DFT results

Q: What does DFT (PBE) give for the (110) surface of B2 CoFe (Pm-3m) (6.0 Å film)?
A: The work function is 4.8 eV.

Q: What does DFT (LDA) give for the (100) face of Li9Al4 intermetallic (No. 2) (13.0 Å film)?
A: The calculated E_g is 0.0 eV.

Q: What does DFT (r2SCAN) give for a 2D sheet of α-GeSe (3 layers)?
A: The CBM depth below vacuum is 3.6 eV.
In experiments on GeSe (Pnma), the electron affinity is 4.27 eV (ionisation energy less the band gap).

Q: What does MACE-MPA-0+D3(BJ) (machine-learned potential) give for aluminum indium gallium antimonide (AlInGa4Sb6) (No. 8)?
A: The bulk modulus B is 53 GPa.

Task: estimate the DFT (PBE) result for a 2D sheet of Sn2ZrSe5S.
Answer: conduction-band effective mass 0.52 mₑ

Task: estimate the PET-OMat-S+D3(BJ) (machine-learned potential) result for Hf2ZrS6 (C2/m) (remark: without LO-TO splitting).
Answer: highest Γ-point phonon frequency 337 cm^-1

Task: estimate the RPBE result for the (001) surface of rock-salt TiN (Fm-3m) (8.5 Å film) (remark: doubtful: it includes the strain energy of another functional's geometry).
Answer: E_surf 1.1 J/m^2

Task: estimate the DFT (PBE) result for WSiC2 (No. 160).
Answer: N(E) within ~0.2 eV of E_F 0.394 states/eV per atom and mean Fermi velocity ⟨v_F⟩ 3.392 10⁵ m/s

Task: estimate the DFT (PBEsol) result for substitutional B on the C site (B_C) (site 1 of 7) in 21R-SiC (4.76% B) (remark: doubtful).
Answer: net magnetic moment of the simulation cell (spin only) 0.183 μB and max. atomic spin moment m_s 0.031 μB

Task: estimate the DFT (PBEsol) result for Na6SbBi(11-20) (No. 187) (10.7 Å film).
Answer: E_surf 0.4 J/m^2

Task: estimate the DFT (PBE) result for Zr substituting for Sc in ScGa2AlN4 (P3m1) (1 in 4) (remark: doubtful).
Answer: net magnetic moment of the simulation cell (spin only) 0.125 μB and max. atomic spin moment m_s 0.011 μB

Q: What does DFT (r2SCAN) give for SnGeSSe(11-20) (No. 160) (6.0 Å film)?
A: The calculated lowest direct band-gap energy E_dir is 1.445 eV.